| Crystal | Symmetry | System | Theory | Calculated band gap [eV] | lab value |
|---|---|---|---|---|---|
| monoclinic La4N3F3 | P2/m, No. 10 | -4.5% biaxial strain in the (001) plane | DFT (PBE) | 0.7 | - |
| rhombohedral SnSTe | R3m, No. 160 | on the lattice of ReSTe | rev-vdW-DF2 | 0.0 | - |
| MnZn3 | P4/mmm | +2.25% biaxial strain in the (100) plane | WC | 0.0 | - |
| YSnSbS4 | - | 2D sheet, on the lattice of ScSnSbS4 | WC | 1.0 | - |
| BiScSeTe2 | - | 2D sheet | hybrid DFT (HSE06) | 1.3 | - |
| LuNiFeO4 | R3m | -2% biaxial strain in the (0001) plane | DFT (PBE) | 0.0 | - |
| rhombohedral InAlPSb | R3m, No. 160 | +2% biaxial strain in the (0001) plane, other dimensions held | hybrid DFT (HSE06) | 0.5 | - |
| NaCl-type YS | - | - | PW91 | 0.0 | band gap 0 eV (a metal, no gap) |
| monoclinic In2B3N3As2 | Cm, No. 8 | at 5 GPa | DFT (PBE) | 0.0 | - |
| rhombohedral ordered AlP0.4As0.6 | R3m, No. 160 | -0.5% biaxial strain in the (0001) plane | DFT (PBE) | 1.4 | - |
| beta-quartz SiO2 | - | - | DFT (PBE) | 5.6 | SiO2 (hexagonal, P3121): band gap 8.9 eV (direct) |
| orthorhombic TaNbCN | Pmn2_1, No. 31 | - | DFT (r2SCAN) | 0.0 | - |
| orthorhombic MgZn2Te3 | Imm2, No. 44 | +3% biaxial strain in the (001) plane | HSE06+D3(BJ)-ATM | 2.2 | - |
| orthorhombic SrPbTi2O6 | Amm2, No. 38 | - | revPBE | 2.4 | Pb0.5Sr0.5TiO3 (alloy): optical gap 3.55 eV (film) |
| orthorhombic RuB4 | Pnnm, No. 58 | - | DFT (PBE) | 0.0 | - |
| AsI3 | - | sheet, +1% biaxial strain in its plane | DFT (PBEsol) | 2.2 | - |
| monoclinic Al6PAs5 | Pm, No. 6 | -4.5% biaxial strain in the (001) plane, other dimensions held | HSE06@PBE | 1.6 | - |
| cubic CdAu2Sn | F-43m, No. 216 | on the lattice of CdZn2Sn | DFT (LDA) | 0.0 | - |
| hexagonal ordered W0.75Mo0.25S2 | P-6m2, No. 187 | - | HSE06@PBE | 1.3 | W0.75Mo0.25S2 (alloy, P63/mmc): band gap 2.27 eV (1 layer, 300 K, scanning tunnelling spectroscopy) |
| trigonal GaAl5P3As3 | P3m1, No. 156 | - | DFT (PBEsol) | 1.2 | - |
| Ge15Si | P3m1 | +1.2% biaxial strain in the (0001) plane | DFT (PBE) | 0.0 | - |
| monoclinic In5Ga3Te3Se5 | Cm, No. 8 | -1% uniaxial strain along [010] | PBE+D3(BJ) | 0.2 | - |
| Ti3P2S3 | P-62m | - | DFT (PBE) | 0.0 | - |
| monoclinic ordered Ga0.5Al0.5N | Cm, No. 8 | - | HSE03 | 4.0 | - |
| orthorhombic BaSrTi2O6 | Pmm2, No. 25 | +0.8% uniaxial strain along [001] | hybrid DFT (HSE06) | 3.5 | Ba0.5Sr0.5TiO3 (alloy, Pm-3m): optical gap 3.05 eV (film, spin-coated at 5500 rpm on Si(100), annealed 850 C, reflectance Tauc plot) |
| rhombohedral MoS2 | - | -1% biaxial strain in the (0001) plane | DFT (PBE) | 0.8 | - |
| TaNbW2 | P2/m | - | PBE+SOC | 0.0 | - |
| HfSnS2Se2 | - | 2D sheet, +1% uniaxial strain in its plane, at right angles to a shortest lattice vector | hybrid DFT (HSE06) | 0.5 | - |
| ordered FeS0.5Se0.5 | - | 2D sheet | DFT (r2SCAN) | 0.0 | - |
| Sb2Te3 | - | 2D sheet | DFT (PBE) | 0.8 | - |
| orthorhombic CdZnSn4O10 | Amm2, No. 38 | on the lattice of MgZnSn4O10 | DFT (PBEsol) | 0.8 | - |
| HfMoS4 | - | 2D sheet | DFT (LDA) | 0.0 | - |